First-principles data

Q: What does PET-OMat-S (machine-learned potential) give for cubic LaAlO3 [Pm-3m]?
A: The volume is 11.1 Å³ per atom.
When it is measured, the volume is 11.11 Å³/atom (diffraction).

Q: What does r²SCAN give for ordered Si₀.₅Ge₀.₅ [R3̄m, rhombohedral] (ε_[0001] = +1.5%, uniaxial)?
A: The orientationally averaged effective hole mass (harmonic average) is 0.164 m₀.

Q: What does GGA-PBEsol give for NaLiBi2O6 [R3] (on the lattice of NaLiNb2O6) (remark: doubtful: the result may have an error that comes from the set-up or the analysis)?
A: The average Bi-site bond length (first coordination sphere) is 2.075 Å.

Task: estimate the GLLB-SC result for orthorhombic perovskite BaPbO₃ (ε_[100] = -1.5%, uniaxial) (remark: doubtful: the differences between the cells may be largely numerical noise or rounding).
Answer: orientationally averaged effective hole mass (harmonic average) 0.745 m₀

Task: estimate the LDA result for alpha-quartz-type GaAsO₄ (biaxially strained by +3% in the (112̄0) plane).
Answer: calculated direct gap Eg,dir 2.881 eV

Q: What does LAK give for ordered LiTa₀.₅Nb₀.₅O₃ [R3, rhombohedral] (biaxially strained by +0.8% in the (0001) plane)?
A: The orientationally averaged effective hole mass (harmonic average) is 2.099 m₀, the E_strain is 0.573 meV atom⁻¹ and the mean in-plane stress σ∥ (positive = tensile) is 1.793 GPa.

Q: What does r²SCAN+rVV10 give for B2 HfRu [Pm3̄m, cubic]?
A: The C44 is 90.33 GPa, the νH is 0.279, the polycrystalline longitudinal sound velocity is 5.124 km s⁻¹, the isotropic aggregate VS is 2.836 km s⁻¹ and the Debye temperature ΘD from the average sound velocity is 368.3 K.

Q: What does GFN1-xTB (tight binding) give for Al3Ga3P2As4 [Cm]?
A: The frequency of the lowest Γ-point optical mode (negative values denote imaginary frequencies) is 50.76 cm⁻¹.

Q: What does PET-OMAD-S (machine-learned potential) give for YSc₂AlN₄ [P1, triclinic] (P1-type order, 58% pairs of dissimilar atoms)?
A: The E_form is -1.70 eV atom⁻¹.

Q: What does GGA-PBEsol give for ilmenite-type ZnTiO₃ (biaxially strained by -1.2% in the (112̄0) plane)?
A: The volume is 10.1 Å³ per atom.

Task: estimate the PET-MAD-S 1.6 (machine-learned potential) result for HfW₃Ge₂Si₆ [Cm, monoclinic].
Answer: bulk modulus B 171 GPa

Task: estimate the GGA-PBEsol result for TeMoO₆ [P4/mmm, tetragonal] (at p = 2.5 GPa).
Answer: volume 13.3 Å³ per atom

Q: What does rVV10+U give for CuTlO₂ [R3̄m, rhombohedral]?
A: The volume is 16.1 Å³ per atom.

Q: What does HSE06@PBE give for W₂MoO₉ [P3̄m1, trigonal] (biaxially strained by +1% in the (0001) plane)?
A: The calculated bandgap is 1.89 eV.

Q: What does r²SCAN give for Ni₂InSb [P2₁, monoclinic]?
A: The density of electronic states g(E) within roughly 0.2 eV on either side of the Fermi level is 0.428 states/eV per atom.

Q: What does LDA give for Cu₂SnS₃ [Cc, monoclinic] (ε_[010] = -1.6%, uniaxial)?
A: The E_strain is 1.347 meV atom⁻¹ and the uniaxial stress (tension positive) is -1.405 GPa.

Task: estimate the LDA result for Pb₃SnSe₄ [Cmmm, orthorhombic].
Answer: G_VRH 34.30 GPa, polycrystalline Young's modulus (Hill) 86.27 GPa, νH 0.258, polycrystalline longitudinal sound velocity 3.574 km s⁻¹, isotropic aggregate VS 2.042 km s⁻¹ and Debye temperature ΘD from the average sound velocity 226.2 K

Task: estimate the HSE06@PBE result for Al₆N₅As [R32, rhombohedral] (at p = 4.5 GPa).
Answer: calculated direct gap Eg,dir 1.523 eV

Q: What does MACE-MPA-0 (machine-learned potential) give for CoNiAl2 [Cmcm] (+2% biaxial strain in the (001) plane, other dimensions held)?
A: The E_strain is 11.60 meV atom⁻¹ and the mean in-plane stress σ∥ (positive = tensile) is 7.386 GPa.

Task: estimate the GGA-PBE result for galena (PbS) [Fm-3m] (+1.5% biaxial strain in the (001) plane).
Answer: E_strain 4.612 meV atom⁻¹ and mean in-plane stress σ∥ (positive = tensile) 1.843 GPa

Task: estimate the AM05 result for CuIn₄ [I4/mmm, tetragonal] (ε_[001] = +1%, uniaxial).
Answer: density of electronic states g(E) within roughly 0.2 eV on either side of the Fermi level 0.404 states/eV per atom

Q: What does HSE03 give for TiVO4 [I-4m2] (started as F222)?
A: The magnetic moment is 0.17 Bohr magnetons per atom.

Task: estimate the LDA result for a sheet of Ge2SeTe.
Answer: electron affinity (EA) 3.79 eV

Q: What does LDA give for trigonal Te [P3₁21, trigonal] (biaxially strained by +1.5% in the (0001) plane)?
A: The E_strain is 2.033 meV atom⁻¹ and the mean in-plane stress σ∥ (positive = tensile) is 0.695 GPa.

Task: estimate the GGA-PBEsol result for Ti2NbVO8 [Pmmm] (-1% biaxial strain in the (100) plane).
Answer: volume 10.5 Å³ per atom

Q: What does GGA-PBEsol give for Hf₅Al₂C₃ [R3̄m, rhombohedral] (remark: doubtful)?
A: The density of electronic states g(E) within roughly 0.2 eV on either side of the Fermi level is 0.244 states/eV per atom.

Task: estimate the PET-OMAD-S (machine-learned potential) result for Sb₂Pb₂O₇ [Fd3̄m, cubic] (ε_[110] = -2%, uniaxial).
Answer: E_strain 3.136 meV atom⁻¹ and uniaxial stress (tension positive) -3.611 GPa

Task: estimate the PBE+D3(BJ) result for SnZnO₂ [Cm, monoclinic].
Answer: average electron effective mass 0.21 m₀

Q: What does GGA-PBEsol give for YScIn₄N₆ [Cm, monoclinic]?
A: The calculated bandgap is 1.30 eV.

Q: What does GGA-PBE give for ordered Sn₁.₅Ge₀.₅SiN₄ [Pm, monoclinic]?
A: The calculated direct gap Eg,dir is 1.032 eV.

Task: estimate the GGA-PBEsol result for HfTi2VO8 [Pmmm] (-2% uniaxial strain along [001]).
Answer: lattice parameter along the a axis 3.036 Å, lattice constant b 6.514 Å, unit cell dimension c 6.413 Å, crystallographic density Dx 5.934 g/cm³, avg. NN distance rNN 1.942 Å and shortest bond length from O to its first coordination sphere 1.916 Å

Task: estimate the PET-OMAD-S (machine-learned potential) result for Ti₄MoN₅ [C2/m, monoclinic] (biaxially strained by -3% in the (001) plane).
Answer: E_strain 26.35 meV atom⁻¹ and mean in-plane stress σ∥ (positive = tensile) -15.77 GPa